Computed values

Task: estimate the HSE06 result for tetragonal K3CrO4 (potassium chromate(V)) (I-42m).
Answer: magnetic moment 0.12 Bohr magnetons per atom

Q: What does r²SCAN give for cubic Sr2UCoO6 (Fm-3m)?
A: The magnetic moment is 0.30 Bohr magnetons per atom.

Task: estimate the r²SCAN result for rhombohedral FeCo2Ni2 (R3m) (under biaxial strain of +1.5% in the (0001) plane, other dimensions fixed).
Answer: magnetic moment 1.57 Bohr magnetons per atom

Q: What does PBEsol give for cubic WNi4Al (F-43m) (at the lattice parameters of WMn4Al) (remark: doubtful)?
A: The magnetic moment is 0.09 Bohr magnetons per atom.

Q: What does r²SCAN+rVV10 give for trigonal Pd2Ni (P-3m1)?
A: The magnetic moment is 0.56 Bohr magnetons per atom.

Q: What does r²SCAN+SOC give for tetragonal Mn2FeGa (P4/mmm)?
A: The magnetic moment is 1.82 Bohr magnetons per atom.
In the lab, Mn2FeGa (tetragonal Heusler (D0_22-type), I4/mmm) shows a saturation moment per atom of 0.1775 μB (5 K, magnetometry).

Task: estimate the OFR2 result for cubic SrNi3O4 (Pm-3n) (at the lattice parameters of CaNi3O4).
Answer: magnetic moment 0.00 Bohr magnetons per atom

Task: estimate the PBEsol result for NiBi2O6 (P42/mnm) (spins alternating (001) planes).
Answer: magnetic moment 0.00 Bohr magnetons per atom

Task: estimate the r²SCAN+SOC result for monoclinic Fe2Au6Li (C2/m).
Answer: magnetic moment 0.74 Bohr magnetons per atom

Task: estimate the PBEsol result for tetragonal Zr4Ti3Mn5V4 (I4mm).
Answer: magnetic moment 0.01 Bohr magnetons per atom

Q: What does PBEsol give for orthorhombic Hf2Ir5Mn (Amm2)?
A: The magnetic moment is 0.39 Bohr magnetons per atom.

Task: estimate the r²SCAN result for monoclinic La2NiPtO6 (C2/m) (spin-parallel state).
Answer: magnetic moment 0.20 Bohr magnetons per atom

Q: What does SCAN give for cubic TiCoBi (F-43m) (at the lattice parameters of TiCoSb)?
A: The magnetic moment is 0.00 Bohr magnetons per atom.

Task: estimate the r²SCAN result for tetragonal Mg2GdAg (I4/mmm) (at a pressure of 1.5 GPa).
Answer: magnetic moment 0.00 Bohr magnetons per atom

Q: What does SOGGA11 give for Mn2Ni3 (R-3m) (-1.2% biaxial strain in the (10-10) plane) (remark: doubtful: the run may have ended in a false, metastable or unconverged electronic or spin state)?
A: The magnetic moment is 0.00 Bohr magnetons per atom.

Task: estimate the r²SCAN result for Nd2Co2Al (Immm) (at 5 GPa).
Answer: magnetic moment 1.26 Bohr magnetons per atom

Q: What does HLE17 give for tetragonal NiCoAl2 (P4/mmm)?
A: The magnetic moment is 0.25 Bohr magnetons per atom.

Task: estimate the PBEsol result for PuGa2 (P6/mmm) (+0.75% biaxial strain in the (11-20) plane).
Answer: magnetic moment 1.85 Bohr magnetons per atom

Task: estimate the HSE12 result for tetragonal Ce2Ir3PdSi4 (P-4m2) (at a pressure of 7.5 GPa).
Answer: magnetic moment 0.19 Bohr magnetons per atom

Q: What does HSE12s give for cubic PuB12 (plutonium dodecaboride) (Fm-3m) (+3% uniaxial deformation along [001])?
A: The magnetic moment is 0.37 Bohr magnetons per atom.

Q: What does MS1 give for trigonal Ce2GeCl2 (P-3m1) (at a pressure of 4 GPa)?
A: The magnetic moment is 0.40 Bohr magnetons per atom.

Task: estimate the r²SCAN result for Co6Ru (C2/m).
Answer: magnetic moment 1.72 Bohr magnetons per atom

Task: estimate the vdW-DF-C09 result for monoclinic CrPd2Au6 (C2/m).
Answer: magnetic moment 0.44 Bohr magnetons per atom

Q: What does PBEsol give for Sr6FeCoC8 (P-1) (on the lattice of Ba6FeCoC8)?
A: The magnetic moment is 0.05 Bohr magnetons per atom.

Task: estimate the WC result for FeCo2Pd (P4/mmm).
Answer: magnetic moment 1.60 Bohr magnetons per atom

Q: What does PBEsol give for Ru2Co2Ni5 (C2/m) (on the lattice of Fe2Co2Ni5)?
A: The magnetic moment is 0.45 Bohr magnetons per atom.

Task: estimate the PBEsol result for monoclinic Co2NiPd (P21/m).
Answer: magnetic moment 1.10 Bohr magnetons per atom

Q: What does mBJ give for rhombohedral CrVF6 (R-3)?
A: The magnetic moment is 0.62 Bohr magnetons per atom.

Task: estimate the revPBE0 result for cubic C4H12Br4FeAs (F-43m) (strained +4.5% in shear between [001] and [110]).
Answer: magnetic moment 0.23 Bohr magnetons per atom

Q: What does r²SCAN give for tetragonal Hf2CrNi (P4/mmm) (at the lattice parameters of Hf2CrPt) (remark: doubtful)?
A: The magnetic moment is 0.30 Bohr magnetons per atom.

Q: What does B3LYP give for SO4 (C2/c)?
A: The magnetic moment is 0.40 Bohr magnetons per atom.

Q: What does MVS give for CoNi7 (Fm-3m) (-0.5% biaxial strain in the (001) plane)?
A: The magnetic moment is 0.91 Bohr magnetons per atom.